{"compound": "Ga2Ru", "space_group": "Fddd", "method": "r²SCAN", "lattice constant a [Å]": 4.726, "lattice constant b [Å]": 8.186, "lattice constant c [Å]": 8.682, "expt.": "a = 8.19, c = 8.712 Å (orthorhombic TiSi2 type, ceramic, powder XRD, on the paper's own axes)"}
{"compound": "IrSn", "space_group": "P-3m1", "system": "Zn(Sn), 1 in every 18 substituted", "method": "r²SCAN", "lattice constant a [Å]": 3.967, "lattice constant c [Å]": 5.644, "mean distance from the doped site to its 6 nearest neighbours [Å]": 2.630, "change in volume per atom [%]": -0.938}
{"compound": "Cr2GaN", "space_group": "R3m", "method": "GGA-PBEsol", "lattice constant a [Å]": 2.826, "lattice constant c [Å]": 18.61, "density [g/cm³]": 7.267, "mean distance to the nearest neighbour [Å]": 2.101, "shortest distance between two atoms [Å]": 1.922, "expt.": "Cr2GaN (P63/mmc): density = 6.82 g/cm³ (theoretical density from lattice parameters)"}
{"compound": "Mg2O4Si", "space_group": "Cmc2_1", "system": "Y(Mg) (4-fold site), 1 in every 12 substituted", "method": "r²SCAN", "lattice constant a [Å]": 2.825, "lattice constant b [Å]": 9.564, "lattice constant c [Å]": 9.449, "mean distance from the doped site to its 4 nearest neighbours [Å]": 2.235, "change in volume per atom [%]": 5.175}